Within hybrid DFT (HSE06), a (001) slab of tetragonal Cu<sub>2</sub>Pt (space group I4<sub>1</sub>/amd, No. 141) (16.7 Å film) is found to have a theoretical bandgap energy of 0.00 eV.
orthorhombic Al<sub>4</sub>Sb<sub>3</sub>P (space group Imma, No. 74) was studied in DFT (r2SCAN), where its excess enthalpy over a mechanical mixture of P42/mnm AlP and P42/mnm AlSb equals 44.33 meV/atom.
ZrFe5Ga7 (space group Cm) was studied in DFT (PBEsol), where its N(E) within ~0.4 eV of E<sub>F</sub> equals 0.638 states/eV per atom, its spin polarization P close to the Fermi level equals -19.31 % and its largest atomic spin magnetic moment equals 2.198 Bohr magnetons.
The Cr<sub>Ca</sub> defect (10-fold site) in orthorhombic Ca<sub>3</sub>SiO (space group Imma, No. 74) (16.7% Cr) was studied in PBEsol+U+SOC, where its net magnetic moment of the simulation cell (spin only) equals 4.016 Bohr magnetons, its largest atomic spin magnetic moment equals 3.958 Bohr magnetons and its maximum absolute site-resolved orbital moment m<sub>orb</sub> equals 0.028 Bohr magnetons.
Within hybrid DFT (HSE06), the Rh<sub>In</sub><sup>×</sup> defect in orthorhombic In<sub>2</sub>Pt<sub>5</sub>Rh (space group Pbam, No. 55) (32-atom cell, from the pure elements) (remark: doubtful: it includes the strain energy of another functional's geometry) is found to have an E<sub>f</sub> of 2.32 eV.
Experimentally, Co (Fm-3m) has a mean surface energy of 2.282 J/m² (high temperature, near melting point). Within TM, a (111) slab of fcc cobalt (10.0 Å film) (remark: doubtful: it includes the strain energy of another functional's geometry) is found to have a surface energy γ of 2.76 J/m².
The Nb<sub>W</sub> defect in orthorhombic MoWS<sub>2</sub>Se<sub>2</sub> (space group Pmn2<sub>1</sub>, No. 31) (1 in 4) was studied in DFT (PBEsol) (remark: doubtful: it includes the strain energy of another functional's geometry), where its ΔE<sub>sub</sub> equals -0.68 eV.
tetragonal IrTa (space group I4<sub>1</sub>/amd, No. 141) was studied in hybrid DFT (HSE06), where its N(E) within ~0.4 eV of E<sub>F</sub> equals 0.379 states/eV per atom.
Within vdW-DF-cx, orthorhombic Pd<sub>5</sub>V (space group Cmmm, No. 65) is found to have a theoretical bandgap energy of 0.00 eV.
Within PET-MAD-S 1.6 (machine-learned potential), monoclinic Pt<sub>2</sub>IrLa<sub>3</sub> (space group C2/m, No. 12) is found to have a formation energy from the elements of -1.11 eV per atom.
Within DFT (r2SCAN), a (0001) slab of rhombohedral Mo<sub>6</sub>V (space group R-3m, No. 166) (18.8 Å film) is found to have a surface energy γ of 3.20 J/m².
The Cr<sub>Ti</sub> defect in cubic titanium trialuminide (1 in 8) was studied in HISS, where its N(E) within ~0.4 eV of E<sub>F</sub> equals 0.353 states/eV per atom, its spin polarization P close to the Fermi level equals -2.46 %, its net magnetic moment of the simulation cell (spin only) equals 4.525 Bohr magnetons and its largest atomic spin magnetic moment equals 3.815 Bohr magnetons.
A neutral Cu vacancy (next to 4 Cu, 2 Ge and 6 Zn) in Cu6Zn5Ge (space group P2/m) (24-atom cell) was studied in DFT (PBEsol), where its N(E) within ~0.4 eV of E<sub>F</sub> equals 0.263 states/eV per atom.
Within hybrid DFT (HSE06), hexagonal Sn<sub>3</sub>Sc (space group P6<sub>3</sub>/mmc, No. 194) is found to have a N(E) within ~0.4 eV of E<sub>F</sub> of 0.449 states/eV per atom.
L12 Ni<sub>3</sub>Cr was studied in hybrid DFT (HSE06), where its N(E) within ~0.4 eV of E<sub>F</sub> equals 0.454 states/eV per atom, its spin polarization P close to the Fermi level equals 67.91 % and its largest atomic spin magnetic moment equals 3.376 Bohr magnetons.
Within PBEsol+DMFT, ε-Al<sub>8</sub>Fe<sub>5</sub> is found to have a long-time d-shell moment in the paramagnet (maximum over sites) of 1.320 Bohr magnetons and a maximum instantaneous local moment of a d shell of 2.057 Bohr magnetons.
The Si<sub>Sn</sub><sup>×</sup> defect in orthorhombic SnSi<sub>5</sub> (space group Cmc2<sub>1</sub>, No. 36) (36-atom cell, Si-rich) was studied in OFR2 (remark: doubtful: it includes the strain energy of another functional's geometry), where its E<sub>f</sub> equals 0.78 eV.
As measured, ZnIn2S4 (layered) has a band gap of 2.87 eV (300 K, E perpendicular to c, absorption). Within DD-r2SCANH, hexagonal zinc indium sulfide (space group P-3m1, No. 164) is found to have a theoretical max. energy gap near E<sub>F</sub> of 1.471 eV and a theoretical energy gap between occupied and unoccupied states of 1.471 eV.
Within hybrid DFT (HSE06), the Si<sub>Ge</sub><sup>×</sup> defect in trigonal GeSiC (space group P-3m1, No. 164) (24-atom cell, from the pure elements) (remark: doubtful: it includes the strain energy of another functional's geometry) is found to have an E<sub>f</sub> of -0.42 eV.
The Fe<sub>V</sub> defect in rhombohedral VLiSe<sub>2</sub> (space group R3m, No. 160) (1 in 7) was studied in DFT (r2SCAN) (remark: doubtful), where its net magnetic moment of the simulation cell (spin only) equals 5 Bohr magnetons and its largest atomic spin magnetic moment equals 3.680 Bohr magnetons.
Ba4LiAg3Hf2S10 (space group P1) was studied in mBEEF (remark: doubtful: it includes the strain energy of another functional's geometry), where its excess enthalpy over a mechanical mixture of C2/m Ba<sub>2</sub>Li<sub>2</sub>HfS<sub>5</sub> and C2/m Ba<sub>2</sub>Ag<sub>2</sub>HfS<sub>5</sub> equals -3.602 meV/atom.
Within rev-vdW-DF2, a (100) slab of tetragonal Cu<sub>2</sub>LuSi<sub>2</sub> (space group I4/mmm, No. 139) (5.8 Å film) (remark: doubtful: it includes the strain energy of another functional's geometry) is found to have a surface energy γ of 1.85 J/m².
The Cr<sub>Nb</sub> defect in hexagonal NbTaC<sub>2</sub> (space group P-6m2, No. 187) (1 in 8) was studied in hybrid DFT (HSE06) (remark: doubtful), where its net magnetic moment of the simulation cell (spin only) equals 3.632 Bohr magnetons.
Within mBEEF, a two-dimensional crystal of hexagonal ZrSeTe (space group P6<sub>3</sub>mc, No. 186) (1 layer) is found to have an electron affinity (EA) of 5.03 eV.
In experiments on AgTaO3 (R3c), the volume is 12.10 Å³/atom (diffraction). Within DFT (r2SCAN), cubic perovskite silver tantalate is found to have a volume per atom of 12.4 Å3/atom.
The Mo<sub>Hf</sub> defect in monoclinic Ti<sub>5</sub>HfC<sub>3</sub> (space group C2/m, No. 12) (1 in 4) was studied in HSEsol, where its N(E) within ~0.4 eV of E<sub>F</sub> equals 0.421 states/eV per atom.
Within DFT (r2SCAN), a (110) slab of cubic CoIrHfSc (space group F-43m, No. 216) (4.5 Å film) is found to have a magnetic moment per atom of 0.10 μB/atom.
Within DFT (PBEsol), a neutral O vacancy (site 1 of 3) in CaRuBi2O8 (space group P2/m) (24-atom cell, from the pure elements) is found to have an E<sub>f</sub> of 0.51 eV.
Within DFT (PBEsol), the V<sub>Ba</sub><sup>×</sup> defect in hexagonal Ni<sub>2</sub>Pt<sub>3</sub>Ba (space group P6/mmm, No. 191) (36-atom cell) is found to have a N(E) within ~0.4 eV of E<sub>F</sub> of 1.205 states/eV per atom.
Within DFT (r2SCAN), a (110) slab of monoclinic Al<sub>3</sub>Cu<sub>7</sub> (space group C2/m, No. 12) (10.7 Å film) is found to have a N(E) within ~0.2 eV of E<sub>F</sub> of 0.310 states/eV per atom.
tetragonal InMgPd<sub>8</sub>Pt<sub>2</sub>Ge<sub>2</sub> (space group I4/mmm, No. 139) was studied in DFT-LDA (remark: doubtful: it includes the strain energy of another functional's geometry), where its excess enthalpy over a mechanical mixture of P4/mmm PtPd<sub>4</sub>InGe and P4/mmm PtPd<sub>4</sub>MgGe equals -1.761 meV/atom.
Within DSH, monoclinic Al<sub>2</sub>Ag<sub>3</sub>NaB<sub>2</sub>S<sub>8</sub> (space group C2, No. 5) is found to have a median energy of optical excitations of 7.809 eV.